Computed values

According to DFT (PBE), Sc_La in B2 LaHg (1 in every 16 substituted) has a substitution energy E_sub of 0.50 eV.
According to MACE-MPA-0+D3(BJ) (machine-learned potential), O_i× in trigonal Mg2ZnSTe2 (P3m1, #156) (24 atoms per supercell, pure elements as reference) (remark: doubtful: the cells may differ in a second way, such as a distortion that only some of them made, so their differences needn't come from the stated change) has a ΔEf of -2.61 eV.
At the DFT (PBEsol) level, the (110) facet of cubic Fe3Sn (Fm-3m, #225) (4.2 Å slab) shows an E_vac − EF of 4.65 eV.
According to r2SCAN meta-GGA, Si_Pt× (site 3 of 3) in monoclinic IrPt3Si4 (Pm, #6) (32 atoms per supercell) has a near-Fermi-level density of states (DOS, window half-width ≈ 0.4 eV) of 0.232 states/eV per atom.
At the DFT (PBE) level, the (001) surface of zabuyelite (Li2CO3) (C2/c) (11.5 Å film) shows an EA of 1.03 eV.
According to vdW-DF-cx, the (010) surface of FeNiB2 (P21/m) (9.1 Å film) (remark: doubtful: it includes the strain energy of another functional's geometry) has a surface energy γ of 3.43 J m⁻².
At the DFT (PBE) level, a neutral Ge vacancy (next to 1 Si and 3 Sn) in SnSiGe2 (R3m) (28-atom cell, from the pure elements) (remark: doubtful: it includes the strain energy of another functional's geometry) shows a ΔEf of 0.70 eV.
At the r2SCAN meta-GGA level, the (10-10) facet of hcp osmium (11.9 Å slab) shows a surface energy γ of 3.69 J m⁻².
At the vdW-DF level, Vac_Mo× (site 3 of 3) in orthorhombic ordered W0.25Mo0.75S2 (Pmm2, #25) (24 atoms per supercell, pure elements as reference) (remark: doubtful: it includes the strain energy of another functional's geometry) shows a ΔEf of 5.99 eV.
At the DFT (PBEsol) level, YInF6 (C2) shows a volume per atom of 19.1 A^3/atom.
According to DFT (PBE), Cd5SSe2Te2 (R3m) has a volume per atom of 31.6 A^3/atom.
Experiment gives bulk Pd (Fm-3m) a band gap of 0 eV (a metal, no gap). At the LDA (VWN) level, the (111) surface of Pd (Fm-3m) (8.9 Å film) shows a calculated band-gap energy of 0.00 eV.
At the revPBE level, tetragonal Fe2CoZn (P4/mmm, #123) shows a near-Fermi-level density of states (DOS, window half-width ≈ 0.4 eV) of 0.652 states/eV per atom, an electron spin polarization in an energy window around EF of -63.33 % and a maximum spin magnetic moment on a single atom of 2.655 μ_B.
At the rVV10 level, Vac_Te× (site 5 of 5) in monoclinic ordered MoS0.5Se0.25Te1.25 (Pm, #6) (24 atoms per supercell, pure elements as reference) (remark: doubtful: it includes the strain energy of another functional's geometry) shows a ΔEf of 2.16 eV.
At the DFT (PBEsol) level, a (110) surface slab of FeCo (thickness ~10 Å, Mn replacing the outermost Co atoms) shows a magnetic moment of 2.43 μ_B/atom.
At the DFT (PBEsol) level, a neutral Ti-on-Si antisite (10-fold site) in HfTiSi4 (F222) (36-atom cell, from the pure elements) shows a ΔEf of 1.05 eV.
According to r2SCAN meta-GGA, InAl2P2As (P3m1) has a calculated maximum bandgap in the neighbourhood of the Fermi energy of 1.700 eV and a calculated gap between the highest occupied and lowest unoccupied levels of 1.700 eV.
According to PET-MAD-S 1.6+D3(BJ) (machine-learned potential), the (11-20) facet of β-potassium bismuth sulfide (10.2 Å slab) has a surface energy γ of 0.63 J m⁻².
At the DFT (PBE) level, a (110) surface slab of AgSc (thickness ~7 Å, Zn replacing the outermost Sc atoms) shows a near-Fermi-level density of states (DOS, window half-width ≈ 0.2 eV) of 0.594 states/eV per atom.
At the DFT (PBE) level, the (100) surface of GaAl4As5 (I-4) (4.5 Å film) shows an IP of 4.64 eV.
At the WC level, Vac_Cr× in rhombohedral AuCrS2 (R-3m, #166) (32 atoms per supercell, pure elements as reference) (remark: doubtful: it includes the strain energy of another functional's geometry) shows a ΔEf of 3.46 eV.
According to DFT (PBEsol), Al_Si in tetragonal Nb4CoSi (P4/mcc, #124) (1 in every 4 substituted) has a near-Fermi-level density of states (DOS, window half-width ≈ 0.4 eV) of 0.916 states/eV per atom.
In experiments on CsBr (CsCl type, Pm-3m), the bulk modulus is 15.5 GPa (mean cation polyhedral modulus, equals crystal's by symmetry). According to PET-OMat-S (machine-learned potential), B1 cesium bromide has a bulk modulus of 11 GPa.
At the DFT (PBEsol) level, As substituting for Ge in SnGe (I-4m2) (under +1.5% of biaxial strain in the (001) plane, 25% As) shows a unit cell dimension a of 4.385 angstrom, a cell parameter along the c axis of 6.129 angstrom, an average of the 4 shortest interatomic distances from the doping site of 2.714 angstrom and a ΔV/V (per-atom volumes) of 1.630 %.
When GaSe (P63/mmc) is measured, the optical gap is 3.3 eV (nanostructure, 1 layer, cathodoluminescence). At the PBE+D3(BJ) level, an isolated sheet of β-gallium selenide (P63/mmc, #194) (2L) shows a calculated band-gap energy of 1.52 eV.
At the DFT (PBEsol) level, the (100) surface of AlPO4 (I-4) (10.1 Å film) shows a surface energy γ of 1.06 J m⁻².
As measured, SnSe (orthorhombic (GeS-type, Pnma)) has an electron affinity of 4.03 eV ((100) face, photoemission plus optical absorption). According to HSE06 hybrid DFT, the (110) facet of rocksalt tin selenide (8.4 Å slab) has an EA of 3.68 eV.
At the WC level, the (100) facet of monoclinic Zr5CN4 (C2/m, #12) (18.7 Å slab) shows a near-Fermi-level density of states (DOS, window half-width ≈ 0.2 eV) of 0.312 states/eV per atom.
At the DFT (PBEsol) level, the (100) facet of tetragonal IrPtO4 (P-421m, #113) (4.6 Å slab) shows an E_vac − EF of 6.60 eV.
According to DFT (PBE), an isolated sheet of Ge4H has an IP of 4.36 eV.
At the PET-OMAD-S (machine-learned potential) level, orthorhombic ordered Cd0.8Zn0.2S0.4Se0.6 (Imm2, #44) shows a bulk modulus of 56 GPa.
According to r2SCAN meta-GGA, the (10-10) surface of ScCuSi (P-62m) (21.9 Å film) has a near-Fermi-level density of states (DOS, window half-width ≈ 0.2 eV) of 0.224 states/eV per atom.